First-principles data

H$_{3}$PO$_{4}$ attack on a Si(NH$_{2}$)$_{3}$-N(CH$_{3}$)$_{2}$ cluster representing SiCN with Si–N bond rupture in aqueous medium, 3 added explicit waters, c(etchant) = 1 mol/L, along the associative path; ωB97M-V/C-PCM//B3LYP-D4 (remark: this method missed its lab check); Gibbs energy of the reactant complex relative to the separated reactants (25 °C): -26.6 kJ/mol; Gibbs energy of the first transition state relative to the separated reactants (Si-O forms and H transfer, 25 °C): 11.2 kJ/mol; Gibbs energy of the intermediate relative to the separated reactants (adduct, 25 °C): -82.9 kJ/mol; Gibbs energy of the second transition state relative to the separated reactants (Si-N breaks, 25 °C): -35.4 kJ/mol; Gibbs energy of the product complex relative to the separated reactants (25 °C): -88.7 kJ/mol
gaseous Mo(NtBu)(NMe2)2, name: (tert-butylimido)bis(dimethylamido)molybdenum; ωB97M-V//ωB97X-D3(BJ) (remark: not checked against measurements); anion vertical detachment energy: 0.76 eV
ferroelectric lithium tantalate, gallium incorporated on the tantalum sublattice; r2SCAN with HSE06 band edges (remark: the carriers may be the host's own; a charge may not be stable; the host's gap is unsure; the carriers probably lie mostly on the host's atoms); transition level above valence band (+4/+3): 0.32 eV; transition level below conduction band (+4/+3): 5.12 eV
cubic yttria, missing oxygen atom, μ$_{tot}$(q = +2) = 0 μB, μ$_{tot}$(q = +1) = 1 μB; r2SCAN (remark: such values missed their lab check); relaxation energy (charge +2, from the geometry of charge +1): 0.96 eV; Huang Rhys factor (charge +2, from the geometry of charge +1): 27; effective phonon energy (charge +2, along the +2/+1 configuration coordinate): 29 meV; relaxation energy (charge +1, from the geometry of charge +2): 0.99 eV; Huang Rhys factor (charge +1, from the geometry of charge +2): 26; effective phonon energy (charge +1, along the +2/+1 configuration coordinate): 31 meV
BPSG oxide with atomic ratios B/Si = 3/14 and P/Si = 2/14 (simulation cell Si$_{28}$B$_{6}$P$_{4}$O$_{75}$), one triplet O2 molecule, lowest-energy interstitial site of one cell, centre 3.01 Å from the nearest pristine host atom, shortest nonbonded contact O···O 2.91 Å; rev-vdW-DF2 on r2SCAN+rVV10 geometries (remark: not checked against measurements; the glass is a bond-switching model; the search can miss sites where the gas takes an electron or reacts); solution energy (from the free gas, negative if bound): -0.22 eV
palladium silicide (#189), O atoms randomly occupying interstitial sites, concentration of 5.8 per 100 host sites, no thermal vibrations, isotropic average; r2SCAN + Kubo-Greenwood on PBEsol geometries (remark: not checked against measurements; part may come from the host's own distortion; many defects may have changed form on relaxing; a cell changed shape, which a film might not allow); residual resistivity: 142 μΩ cm; residual resistivity per defect concentration: 24 μΩ cm per % of sites
silicon carbide (#216), He occupying an interstitial site at an APB on the (110) plane, after in-plane rigid-body translation from the ideal configuration, in the 0 charge state; r2SCAN; distance from He to its nearest atom (on the lowest site in the fault): 1.93 Å; distance from He to its nearest atom (far from the fault): 1.944 Å; relaxation volume (far from the fault): 3.9 Å³
YNiAl$_{4}$ (#63), DFT-r2SCAN optimised structure, a$_{0}$ < c$_{0}$ < b$_{0}$; r2SCAN; product ρλ of resistivity and mean free path (constant mean free path, along a): 12.3 ×10⁻¹⁶ Ω m²; product ρλ of resistivity and mean free path (constant mean free path, along b): 33.6 ×10⁻¹⁶ Ω m²; product ρλ of resistivity and mean free path (constant mean free path, along c): 14.6 ×10⁻¹⁶ Ω m²; product ρλ of resistivity and mean free path (constant mean free path, from the conductivity's mean over directions): 16.7 ×10⁻¹⁶ Ω m²
tungsten(VI) oxide (#14), phosphorus incorporated on the tungsten sublattice; r2SCAN; unpaired electrons (charge +3): 0.0; unpaired electrons (charge +2): 1; unpaired electrons (charge -1): 0.0; local moment on the P atom (charge +2, in its PAW sphere): -0.01 μB
gas-phase reaction Al(dmae)3 → Al(dmae)2 + dmae, dmae: 2-dimethylaminoethoxo; r2SCAN-D4//PBE0-D3(BJ) (remark: not checked against measurements); bond dissociation enthalpy at 298 K: 461.5 kJ/mol
a-In–Ga–Zn–O with cation ratio In:Ga:Zn = 1:2:1, Ga atom (bonded to 4 O; 3.56 Å from the defect) at interstitial H (charge -1; as a hydroxyl; nearest metals Zn at 2.3 Å, Ga at 2.4 Å, Zn at 2.9 Å, In at 2.9 Å and Ga at 3.0 Å); HSE06 on r2SCAN geometries (remark: such values missed their lab check; a learned potential made the glass; metals trap two of the electrons, and in HSE06 such forms are almost never as stable as charge +1; includes a lasting rearrangement of the glass); quadrupole coupling C_Q of ⁷¹Ga: 13.3 MHz
antipolar orthorhombic (Pbca) HfO$_{2}$ co-doped with 12.5 cat.% Al and 12.5 cat.% Nb, zero external stress, random alloy modelled by one Hf$_{24}$Al$_{4}$Nb$_{4}$O$_{64}$ SQS; r2SCAN+rVV10; effective coordination number of O: 3.3; mean bond length of O: 2.090 Å
cubic Laves phase Al$_{2}$La; RPBE; lattice constant a: 8.2126 Å; vs experimental value: a = 8.149 Å (powder XRD)
zinc-blende GeSi (#216), cobalt interstitial; r2SCAN with HSE06 band edges (remark: a lower state may be missing; a charge may not be stable); lowest stable charge: -1 e
cubic SiC (3C, F-43m) with 3.7% of the carbon atoms replaced by tin (1.8×10²¹ cm⁻³), neutral dopants arranged periodically, fixed undoped r2SCAN cell, without spin-orbit interaction; TASK on r2SCAN geometries (remark: not checked against measurements); band velocity relative to the undoped band's (corrected for the array's band folding, conduction band, at the level that one electron per dopant would reach): 1; spectral weight kept by the unfolded band (conduction band, at the level that one electron per dopant would reach): 82 %; share of the band on Sn (conduction band, at the level that one electron per dopant would reach): 5.6 %; share of the band on the replaced atom before doping (conduction band, at the level that one electron per dopant would reach): 1.1 %
a-Si$_{3}$N$_{4}$ with 4.3 NH$_{2}$/nm² and 4.3 NH/nm², (cyclopentadienyl)tris(dimethylamido)hafnium adsorbed on a full inhibitor layer of 2,2,6,6-tetramethyl-3,5-heptanedione (enol) (bound by Hthd + NH2* → C11H19O2* + NH3; 1.7 per nm²), at a gas pressure of 10 Pa, in a 1.16 nm² simulation cell; transition-state theory on HSE06-D3(BJ)//r2SCAN+rVV10 (remark: not checked against measurements; one patch of a glass that a learned potential made; the slab has a lower form; with estimated vibrations); log10 of the equilibrium fractional coverage by the intact molecule, ignoring reactions (250 °C): -8.9
rock-salt TiN(001) / C11b MoSi2(110) junction, stacking from bottom to top, 12:6 coincidence cell, strain ≤ 2%, close-packed rows rotated by 3° from one crystal to the next; LAK + Landauer transport (remark: the same calculation in r2SCAN missed its lab check on sharp joins of pure metals; an idealized interface; sensitive to the cell, as the crystal has few channels); specific resistance: 8.93 fΩ m²; mean electron reflection probability (incident from the lower TiN): 93.8 %; mean electron reflection probability (incident from the upper MoSi2): 31.3 %; Landauer conductance per area: 0.07009 ×10¹⁵ S/m²
MgO (Fm-3m), Ge on Mg's site, neutral, 1e20 defects/cm³; r2SCAN + T-matrix and Boltzmann transport (remark: this method missed its lab check); lattice thermal conductivity at 200 K: 59.5 W/(m K); lattice thermal conductivity at 400 K: 31.3 W/(m K); lattice thermal conductivity at 600 K: 20.8 W/(m K)
gas-phase reaction Sn(iPr)(NMe2)3 → SnH(NMe2)3 + propene; CCSD(T)//PBE0-D3(BJ) (remark: not checked against measurements); activation enthalpy at 298 K (one step): 302.5 kJ/mol
a free-standing (101) film of 5 cation layers cut from tetragonal (P42/nmc) HfO2, indexed on a 3.6 × 3.6 × 5.2 Å cell, with 4 × (O replaced by 2 F) on each face per 45 Å² cell; r2SCAN on r2SCAN+rVV10 geometries (remark: not checked against measurements); energy of the crystal that it was cut from relative to the bulk monoclinic (P21/c) phase: 147.5 meV per cation
the gas-phase abstraction ScBr3 + H → ScBr2 + HBr; transition-state theory with Eckart tunneling on ωB97M-V//ωB97X-D3(BJ) (remark: not checked against measurements; in ωB97M-V at 300 °C it's limited by the products' separation, so only an upper bound; overstated, as the saddle lies below the reactants); log10 of the reaction probability per collision (100 °C, high-pressure limit): -5.4; log10 of the reaction probability per collision (200 °C, high-pressure limit): -4.0; log10 of the reaction probability per collision (300 °C, high-pressure limit): -3.2; log10 of the reaction probability per collision (400 °C, high-pressure limit): -2.6
Mo/N-terminated β-Mo$_{2}$N(001) with adsorbed NH$_{2}$; optB88-vdW//rev-vdW-DF2 (remark: the same calculation in rev-vdW-DF2 missed its lab check); formation energy (against NH3(g) and H2(g)): -1.09 eV
dissociative electron capture by CF$_{3}$CH$_{2}$CH$_{3}$ in the gas phase giving CF$_{3}$CH$_{2}$ + CH$_{3}$⁻, parent molecule: 1,1,1-trifluoropropane; B2GP-PLYP-D3(BJ)//ωB97X-D3(BJ) (remark: not checked against measurements); thermochemical threshold energy at 0 K: 3.92 eV
Hf$_{0.5}$Zr$_{0.5}$O$_{2}$ with the tetragonal P42/nmc structure, film constrained in plane to the (101) net of the polar phase, biaxially strained by +2%, own lowest-energy orientation, alloy modeled by one Hf$_{16}$Zr$_{16}$O$_{64}$ SQS; r2SCAN+rVV10 (remark: not checked against measurements; the tetragonal cell is distorted, and is tetragonal only on average); shortest edge of the pseudocubic cell: 5.060 Å; middle edge of the pseudocubic cell: 5.141 Å; longest edge of the pseudocubic cell: 5.201 Å